Volume: theory against experiment

### Li2AuGe (F-43m)
| source | value | notes |
|---|---|---|
| PET-MAD-S 1.6 (machine-learned potential) | 14.71 Å³/atom | calculated |
| DFT-PBE | 15.22 Å³/atom | calculated |
| DFT-r2SCAN | 14.72 Å³/atom | calculated |
| DFT-PBEsol | 14.5 Å³/atom | calculated |
| PBE+D3 | 14.37 Å³/atom | calculated |
| DFT (LDA) | 13.97 Å³/atom | calculated |
| PET-OMAD-S (machine-learned potential) | 14.47 Å³/atom | calculated |
| PBEsol+D3(BJ) | 13.94 Å³/atom | calculated |
| expt. | 14.68 Å³/atom | diffraction |

### beta-As4S4 (C2/c)
| source | value | notes |
|---|---|---|
| HSE06+D3 | 23.26 Å³/atom | calculated |
| expt. | 25.21 Å³/atom | diffraction |
| expt. | 25.07 Å³/atom | diffraction |
| expt. | 25.38 Å³/atom | diffraction |

### Yb(IO3)3·2H2O (P-1)
| source | value | notes |
|---|---|---|
| r2SCAN+rVV10 | 12.1 Å³/atom | calculated |
| expt. | 12.66 Å³/atom | diffraction |

### C7H7BO3 (Cc)
| source | value | notes |
|---|---|---|
| r2SCAN+rVV10 | 9.03 Å³/atom | calculated |
| expt. | 9.60 Å³/atom | 120 K, diffraction |

### Si (P-3m1)
| source | value | notes |
|---|---|---|
| DFT-r2SCAN | 21.53 Å³/atom | calculated |
| expt. | 23.58 Å³/atom | diffraction |

### CdC4N2H4Cl2 (C2/m)
| source | value | notes |
|---|---|---|
| DFT-HSE06 | 14.25 Å³/atom | calculated |
| DFT-PBEsol | 12.99 Å³/atom | calculated |
| r2SCAN+SOC | 13.19 Å³/atom | calculated |
| DFT-r2SCAN | 13.19 Å³/atom | calculated |
| r2SCAN+rVV10 | 12.6 Å³/atom | calculated |
| PET-OMat-S (machine-learned potential) | 14.17 Å³/atom | calculated |
| expt. | 12.78 Å³/atom | 295 K, diffraction |

### Sr2CaTeO6 (P21/c)
| source | value | notes |
|---|---|---|
| DFT-PBEsol | 13.82 Å³/atom | calculated |
| r2SCAN+rVV10 | 13.8 Å³/atom | calculated |
| DFT-r2SCAN | 13.95 Å³/atom | calculated |
| r2SCANh | 13.84 Å³/atom | calculated |
| DFT-HSE06 | 13.92 Å³/atom | calculated |
| expt. | 13.91 Å³/atom | diffraction |

### C6H8N2O2 (P-1)
| source | value | notes |
|---|---|---|
| r2SCAN+rVV10 | 8.28 Å³/atom | calculated |
| expt. | 8.79 Å³/atom | 150 K, diffraction |

### cubic K3Sb
| source | value | notes |
|---|---|---|
| DFT (LDA) | 34.33 Å³/atom | calculated |
| PET-OMAD-S (machine-learned potential) | 36.8 Å³/atom | calculated |
| DFT-PBEsol | 36.65 Å³/atom | calculated |
| MACE-MPA-0 (machine-learned potential) | 37.46 Å³/atom | calculated |
| DFT-r2SCAN | 37.82 Å³/atom | calculated |
| MS2 | 37.71 Å³/atom | calculated |
| DFT-PBE | 39.14 Å³/atom | calculated |
| r2SCANh | 37.59 Å³/atom | calculated |
| expt. | 38.29 Å³/atom | diffraction |

### LaCuW2O8 (P-1)
| source | value | notes |
|---|---|---|
| DFT-r2SCAN | 13.6 Å³/atom | calculated |
| DFT-HSE06 | 13.7 Å³/atom | calculated |
| expt. | 13.50 Å³/atom | diffraction |

### CsCaP3O9 (Pnma)
| source | value | notes |
|---|---|---|
| r2SCAN+rVV10 | 16.79 Å³/atom | calculated |
| DFT-r2SCAN | 17.19 Å³/atom | calculated |
| expt. | 16.98 Å³/atom | 293 K, diffraction |

### KCdCO3F (P-6m2)
| source | value | notes |
|---|---|---|
| DFT-r2SCAN | 14.01 Å³/atom | calculated |
| DFT (LDA) | 13.27 Å³/atom | calculated |
| PET-MAD-S 1.6 (machine-learned potential) | 13.93 Å³/atom | calculated |
| DFT-PBE | 14.56 Å³/atom | calculated |
| SevenNet-l3i5+D3(BJ) (machine-learned potential) | 14.32 Å³/atom | calculated |
| SevenNet-0+D3(BJ) (machine-learned potential) | 14.18 Å³/atom | calculated |
| PET-OMat-S (machine-learned potential) | 14.7 Å³/atom | calculated |
| DFT-PBEsol | 13.95 Å³/atom | calculated |
| expt. | 14.44 Å³/atom | 293 K, diffraction |

### K5ThF9 (Cmc21)
| source | value | notes |
|---|---|---|
| r2SCAN+rVV10 | 17.14 Å³/atom | calculated |
| DFT-r2SCAN | 17.63 Å³/atom | calculated |
| expt. | 18.11 Å³/atom | diffraction |

### YNi(SO4)(OH)3 (Pnma)
| source | value | notes |
|---|---|---|
| r2SCAN+U | 10 Å³/atom | calculated |
| expt. | 10.02 Å³/atom | 293 K, diffraction |

### K3Au5Tl (Imma)
| source | value | notes |
|---|---|---|
| DFT-PBE | 27.55 Å³/atom | calculated |
| DFT-r2SCAN | 26.37 Å³/atom | calculated |
| expt. | 25.82 Å³/atom | 293 K, diffraction |

### C7H9ClN4O2 (P-1)
| source | value | notes |
|---|---|---|
| r2SCAN+rVV10 | 9.31 Å³/atom | calculated |
| expt. | 9.88 Å³/atom | 120 K, diffraction |